Benchmark for Y5Bi3 (Pnma)

Volume: lab: 28.87 Å³/atom (diffraction) | calculated: r2SCAN+rVV10 29.25 Å³/atom; r2SCAN 29.66 Å³/atom